Simulation summary

crystal & space group & case & experimental value & functional & remark & result \\
\hline
H₃C–Si–Si–NH₂ surface dimer under −0.5% strain & - & - & - & PBE & - & strain and steric energy 0.19 eV per dimer; ionisation energy 3.69 eV \\
NiAs-type NbS & P63/mmc & - & volume = 15.42 Å³/atom (diffraction) & PBE & - & volume 15.6 Å^3/atom \\
KCl3 & Pnma & - & - & G0W0 with the Bethe-Salpeter equation (from r²SCAN) & - & computed G0W0+BSE optical gap 3.02 eV; lowest direct excitonic transition energy from G₀W₀ and the Bethe–Salpeter equation 3.11 eV; computed binding energy of the exciton associated with the optical gap 2.43 eV \\
LaPaIr₂ intermetallic & Pmmn & - & - & r²SCAN & - & volume 22.8 Å^3/atom \\
ZnScPS & P3m1 & - & - & r²SCAN & - & heat of formation -1.31 eV/atom \\
Y₂In intermetallic & P6₃/mmc & (10-12)-oriented surface & - & PBE & - & surface energy γ 1.05 J/m^2 \\
NbSiSb & P4/nmm & - & - & r²SCAN & - & calculated density 7.35 g/cm³; decomposition energy ΔE_d (compound minus competing phases) -28 meV per atom; cohesive energy per atom 5.01 eV/atom; DOS at the Fermi level 0.16 per eV per atom \\
Li₃SbSe₄ & P-43m & - & - & HSE06 & - & computed band gap E_g 2.70 eV \\
Nb₂WTc intermetallic & Fm-3m & - & - & r²SCAN+rVV10 & - & volume 16.3 Å^3/atom \\
GeI₂ & R-3m & - & GeI2 (P-3m1): band gap = 2.59 eV (optical measurement) & HSE06 & - & computed smallest direct gap 2.60 eV \\
P-doped ZnTe (10^18.5 cm⁻³) grown at 1000 °C with an anion share of 0.3 & - & - & - & VASP (PBEsol with hybrid band edges) & - & log10 of the hole concentration in cm⁻³ 18.36; log10 of the compensating charge density in e/cm³ 16.25; log10 of the solid solubility limit in atoms/cm³ 19.32; chemical-potential supersaturation -0.420 eV \\
lanthanum zirconium nitride La₃Zr₂N₆ & I4/mmm & - & - & r²SCAN & the magnetic order is undecided & largest atomic magnetic moment 0.23 Bohr magnetons; magnetisation μ_0M 0.06 T; spin polarization ratio at the Fermi energy (absolute value) 83 %; ferromagnetic stabilization energy relative to the lowest competing magnetic order 0.0 meV per magnetic atom \\
HfO2: polar orthorhombic HfO2 with 1 Si added, and 1 Hf and 2 O removed, in charge state +2, structure cfdceb & - & - & - & our DFT code (PBEsol) & - & energy relative to the initial configuration -0.85 eV \\
ScAl₆ intermetallic & Cmmm & Hᵢ & - & r²SCAN & - & E_b of one added H atom -0.52 eV; partial atomic volume of a single added H atom 3.3 Å3; net spin moment change of the simulation cell after inserting one hydrogen atom 0.00 Bohr magnetons \\
V Σ5(310) grain boundary with two C atoms & - & - & - & our DFT code (PBE) & - & solute segregation energy -1.65 eV per solute; embrittling potency ΔE_emb -1.13 eV per solute; grain-boundary expansion e_GB 0.310 Å \\
cesium zinc oxide Cs₂ZnO₂ & C2/m & - & - & r²SCAN & - & volume 25.6 Å^3/atom \\
LaYReRu₃ intermetallic & P-3m1 & - & - & PBE & - & magnetic moment per atom 0.00 μB per atom \\
barium beryllium germanide BaBe₂Ge₂ & I4/mmm & (001)-oriented surface & - & PBE & - & surface energy γ 0.72 J/m^2 \\
U₂SiAs & Cmcm & - & - & r²SCAN & - & heat of formation -0.72 eV/atom \\
Nd2Ru2SnC & Immm & (001) surface & - & RPBE & - & dissociation barrier of adsorbed N₂ (RPBE) 1.65 eV; DFT-RPBE N₂ dissociation barrier starting from the gas-phase molecule 1.17 eV; RPBE dissociative adsorption energy of N₂ (adjacent fragments) 0.92 eV; E_TS for N₂ dissociation in RPBE 1.17 eV; ΔE_ads of undissociated N₂ at the RPBE level -0.48 eV \\
Ba₄Pd₁₁Cd₂ intermetallic & C2/m & - & - & r²SCAN & - & heat of formation -0.45 eV/atom \\
A15 SnMo₃ & Pm-3n & - & - & PBEsol & - & calculated density 10.41 g/cm³; DOS at the Fermi level 0.57 per eV per atom \\
TaTc intermetallic & Pm-3m & - & - & PBE & - & calculated density 14.33 g/cm³; decomposition energy ΔE_d (compound minus competing phases) -153 meV per atom; cohesive energy per atom 8.01 eV/atom; DOS at the Fermi level 0.24 per eV per atom \\
Si: silicon with 1 F, 1 Sb and 1 Si added, structure 95624b & - & - & - & our DFT code (PBEsol) & - & energy relative to the initial configuration -0.88 eV \\